Simulation summary

compound; symmetry; method; computed smallest direct gap [eV]; experiment
Cr1 Fe1 Mn3 S5; C2221; r2SCAN+rVV10; 0.34; -
Cs1 O3 Pa1; Pm-3m; HSE06; 4.93; -
Cu3 Lu1 S3; R-3; HSE06; 2.49; Cu3 Lu1 S3 (trigonal, P-3): band gap = 1.5 eV (thermal gap from conductivity)
F4 Si1; I-43m; PBE+D3; 8.31; -
Co1 K3 O4; I-42m; r2SCAN+rVV10; 1.13; -
Ir1 Sb1 Se1; Pca21; HSE06; 1.97; -
chalcopyrite MgSiN2; -; HSE06; 4.96; MgSiN2 (Pna21): smallest direct gap = 6.35 eV (film, optical transmittance)
Cl3 Pb1 Rb1; Cmmm; HSE06; 4.15; -
K2TlInTe4; I-42m; HSE06; 1.36; -
KScSe2; R-3m; r2SCAN+rVV10; 2.35; -
Fe1 Ni2 O6 Ta1; R3; HSE06; 3.56; -
Cl1 I1 Li2; P-4m2; r2SCAN; 4.65; -